{"formula": "Ru2Nb2CN3", "sg": "No. 139", "case": "at a pressure of 10 GPa", "xc": "LDA", "density of states within about 0.2 eV of the Fermi level [states/eV per atom]": 0.654}
{"formula": "TaW", "sg": "No. 65", "case": "uniaxial strain ∥ [010]: -4.5%", "xc": "rSCAN", "density of states within about 0.2 eV of the Fermi level [states/eV per atom]": 0.699, "mean Fermi velocity [10⁵ m/s]": 6.735}
{"formula": "ZrPtS4", "sg": "No. 10", "xc": "PBE+D3(BJ)", "calculated smallest direct gap [eV]": 0.786}
{"formula": "MnS", "sg": "R-3m", "case": "-1.5% biaxial strain in the (10-10) plane", "xc": "CHGNet 0.3.0 (machine-learned potential)", "energy relative to the unstrained cell [meV/atom]": 2.677, "mean in-plane stress, positive in tension [GPa]": -1.276}
{"formula": "hexagonal diamond Si", "sg": "P63/mmc", "xc": "WC", "remark": "doubtful: it includes the strain energy of another functional's geometry", "energy relative to the diamond structure [meV/atom]": 9.81}
{"formula": "La4NiGa12", "sg": "No. 229", "xc": "PBE", "volume [Å³/atom]": 20.8}
{"formula": "ZnIn2Se4", "sg": "No. 39", "xc": "PBEsol", "remark": "doubtful", "hole mass (harmonic mean over directions) [m_e]": 0.223}
{"formula": "GaY2N3", "sg": "No. 156", "xc": "PBEsol", "calculated smallest direct gap [eV]": 0.915}
{"formula": "C15 LuAl2", "xc": "PBE", "density of states within about 0.2 eV of the Fermi level [states/eV per atom]": 0.590}
{"formula": "La4LuSc3O12", "sg": "No. 2", "case": "uniaxial strain ∥ [001]: +1%", "xc": "PBEsol", "calculated band gap [eV]": 3.80}
{"formula": "Zr2AlN MAX phase", "case": "-1% (0001) biaxial strain", "xc": "PET-MAD-S 1.6 (machine-learned potential)", "energy relative to the unstrained cell [meV/atom]": 3.000, "mean in-plane stress, positive in tension [GPa]": -2.958}
{"formula": "BiMn2AsO6", "sg": "No. 146", "xc": "CHGNet 0.3.0 (machine-learned potential)", "remark": "without LO-TO splitting", "highest zone-center phonon frequency [cm-1]": 614}
{"formula": "BAl3Sb4", "sg": "No. 115", "xc": "LDA", "bulk modulus [GPa]": 64}
{"formula": "PtNi3Ge4", "sg": "No. 6", "xc": "r²SCAN+rVV10", "remark": "doubtful: it includes the strain energy of another functional's geometry", "formation energy [eV/atom]": -0.33}
{"formula": "W3MoS2Se6", "sg": "P3m1", "case": "-1% uniaxial strain along [1-100]", "xc": "PET-OMAD-S+D3(BJ) (machine-learned potential)", "volume [Å³/atom]": 18.1}
{"formula": "LiNbO3-type ZnGeO3", "sg": "No. 161", "case": "+2% (0001) biaxial strain", "xc": "HSE06@PBE", "calculated smallest direct gap [eV]": 3.228}
{"formula": "CaCu2O4", "sg": "I41/a", "case": "-1.5% biaxial strain in the (001) plane", "xc": "BLYP+D3", "remark": "doubtful", "hole mass (harmonic mean over directions) [m_e]": 4.211}
{"formula": "NaLaZr2O6", "sg": "No. 121", "xc": "SevenNet-0 (machine-learned potential)", "volume [Å³/atom]": 14.0}
{"formula": "SrCo2Ge2", "sg": "I4/mmm", "case": "on the lattice of LaCo2Ge2", "xc": "PBE", "density of states within about 0.2 eV of the Fermi level [states/eV per atom]": 0.580}
{"formula": "cubic GaN", "experiment": "GaN (P63mc): volume 11.52 Å³/atom (diffraction)", "xc": "PBEsol", "volume [Å³/atom]": 11.4}
{"formula": "CaSe2", "sg": "No. 139", "case": "uniaxial strain ∥ [001]: +3%", "xc": "rVV10", "remark": "without LO-TO splitting", "highest zone-center phonon frequency [cm-1]": 234}
{"formula": "AuIn", "sg": "Cmmm", "xc": "PET-OMat-S (machine-learned potential)", "energy relative to the P4/mmm structure [meV/atom]": -11.79}
{"formula": "ordered InSe0.5S0.5", "sg": "No. 187", "xc": "SevenNet-0+D3(BJ) (machine-learned potential)", "elastic constant C44 [GPa]": 8.58}
{"formula": "Y2Sc5GaN8", "sg": "No. 123", "xc": "PET-MAD-S 1.6 (machine-learned potential)", "formation energy [eV/atom]": -1.83}